Simulation summary

Ni$_{3}$Sn(100) in Pmmn, orthorhombic, 8.6 Å film by MACE-MPA-0 (machine-learned potential) -> γ$_{surf}$ 1.54 J m-2
CaHfNi$_{2}$C$_{2}$ in P$\bar{4}$m2, tetragonal, neutral Ca vacancy, 24-atom cell by DFT-LDA -> mean outward displacement of first-shell atoms from the defect site 0.003 Å, largest displacement of a host atom 0.100 Å
alpha-cobalt metal in P6$_{3}$/mmc, hexagonal by DFT (PBEsol) -> spin polarisation in the vicinity of the Fermi level -55.22 %, largest local magnetic moment (spin contribution) 1.656 μB; vs experiment: ordered moment = 1.71 μB (powder, for Co)
CdZnS$_{2}$(11$\bar{2}$0) in P3m1, trigonal, 5.9 Å film by DFT (PBEsol) -> E$_{vac}$ − E$_{VBM}$ 6.11 eV